Task: estimate the hybrid DFT (HSE06) result for zinc telluride (ZnTe).
Answer: calculated smallest direct band-gap energy Eg,dir 2.24 eV and calculated band gap including spin-orbit coupling 1.93 eV
As measured, it has a band gap of 2.25 eV (zinc blende) and a band gap of 2.26 eV (298 K).

Q: What does hybrid DFT (HSE06) give for Cu2SnSe2S (space group Cmc21)?
A: The calculated smallest direct band-gap energy Eg,dir is 0.44 eV and the calculated band gap including spin-orbit coupling is 0.43 eV.

Q: What does DFT (r2SCAN) give for baddeleyite-type niobium oxynitride?
A: The calculated smallest direct band-gap energy Eg,dir is 2.12 eV.
In the lab, NbON (P21/c) shows a band gap of 2.1 eV (film).

Task: estimate the hybrid DFT (HSE06) result for Ti3GeO8 (space group C222).
Answer: calculated smallest direct band-gap energy Eg,dir 3.96 eV

Q: What does hybrid DFT (HSE06) give for tetragonal ordered Sn0.25Ge0.5Si0.25 (space group I-42d)?
A: The calculated smallest direct band-gap energy Eg,dir is 1.05 eV, the calculated band gap including spin-orbit coupling is 0.87 eV, the D_calc is 4.92 g/cm^3 and the energy relative to competing phases is 43 meV/atom.

Q: What does hybrid DFT (HSE06) give for triclinic N2S4O2 (space group P-1)?
A: The calculated smallest direct band-gap energy Eg,dir is 3.28 eV.

Task: estimate the hybrid DFT (HSE06) result for monoclinic Ga2Ge2O7 (space group C2/c).
Answer: calculated smallest direct band-gap energy Eg,dir 4.72 eV and calculated band gap including spin-orbit coupling 4.72 eV

Task: estimate the hybrid DFT (HSE06) result for orthorhombic Ca5In2As6 (space group Pbam).
Answer: calculated smallest direct band-gap energy Eg,dir 0.93 eV and calculated band gap including spin-orbit coupling 0.91 eV

Task: estimate the hybrid DFT (HSE06) result for tetragonal ordered Cd0.5Zn0.5Te (space group I-42d).
Answer: calculated smallest direct band-gap energy Eg,dir 1.85 eV

Task: estimate the hybrid DFT (HSE06) result for marcasite iron ditelluride.
Answer: calculated smallest direct band-gap energy Eg,dir 1.46 eV

Task: estimate the hybrid DFT (HSE06) result for orthorhombic CuBSeS (space group I2_12_12_1).
Answer: calculated smallest direct band-gap energy Eg,dir 2.56 eV, calculated band gap including spin-orbit coupling 2.54 eV, D_calc 4.96 g/cm^3 and energy relative to competing phases 10 meV/atom

Task: estimate the hybrid DFT (HSE06) result for tetragonal AgZnInSe3 (space group I-42d).
Answer: calculated smallest direct band-gap energy Eg,dir 1.27 eV